DFT results

At the GGA-PBE level, In₂GeSiO₇ (Cm) (-2% uniaxial strain parallel to [100]) shows a calculated band gap of 2.55 eV.

Measurements on unstrained ZrSiO4 (body-centred tetragonal, I41/amd) find a band gap of 6.5 eV (approximate). According to DFT-LDA, zirconium orthosilicate (I4₁/amd) ((001) plane strained biaxially by +0.75%) has a calculated band gap of 4.48 eV.

At the r2SCAN meta-GGA level, CuAu-ordered GaAlN2 (P-4m2) shows a calculated band gap of 3.15 eV.

According to r2SCAN meta-GGA, PdCuAuSn (Pmm2) (-3.6% biaxial strain in the (100) plane) has a calculated band gap of 0.00 eV.

Measurements on CdTe (P63mc) find a band gap of 1.47 eV (film, UV-Vis absorption). At the HSE03 level, wurtzite CdTe (P63mc) shows a calculated band gap of 1.34 eV.

At the HSE06 hybrid DFT level, NbCrN₂ (P4/mmm) (-1.5% uniaxial strain parallel to [100]) shows a calculated band gap of 0.00 eV.

According to HSE06@PBE, In2GaAlO6 (Cm) (-3% uniaxial strain along [010]) has a calculated band gap of 3.02 eV.

In the lab, In0.5Al0.5N (alloy, wurtzite, P63mc) shows an optical gap of 2.56 eV (film, sputtered on sapphire, degenerate n-type 10^20-10^21 cm-3, Burstein-Moss shifted). According to HSE06@PBE, ordered In₀.₅Al₀.₅N (Cm) (+2.4% uniaxial strain parallel to [010]) has a calculated band gap of 2.22 eV.

At the r2SCAN meta-GGA level, WTaIr₂Co₄ (Amm2) shows a calculated band gap of 0.00 eV.

When unstrained WS2 (P63/mmc) is measured, the band gap is 1.4 eV (bulk, indirect). According to LDA+SOC, tungsten disulphide (P6₃/mmc) (lattice parameters set to WSe₂ values) has a calculated band gap of 0.58 eV.

At the r²SCAN+rVV10 level, Re₂AgIn (P4/mmm) (lattice parameters set to Re₂AgAl values) shows a calculated band gap of 0.00 eV.

At the HSE06@PBE level, ordered Ge₀.₅Si₀.₅O₂ (Cmmm) shows a calculated band gap of 4.63 eV.

According to PBE0+D3(BJ)-ATM, titanium orthosilicate (P6₃mc) has a calculated band gap of 6.63 eV.

Measurements on Ga0.5In0.5N (alloy, wurtzite, P63mc) find a band gap of 1.75 eV (film, 295 K, optical absorption). At the GGA-PBE level, ordered Ga₀.₅In₀.₅N (P4/mmm) shows a calculated band gap of 0.00 eV.

Experiment gives Mo0.5W0.5Se2 (monolayer, P63/mmc) an optical gap of 1.65 eV (monolayer, 12 K, photoluminescence). At the DFT-LDA level, ordered Mo₀.₅W₀.₅Se₂ (P-6m2) shows a calculated band gap of 0.72 eV.

At the GGA-PBEsol level, ordered InP₀.₅Sb₀.₅ (P-4m2) (shear strain of +2.4% between the [100] and [001] directions) shows a calculated band gap of 0.00 eV.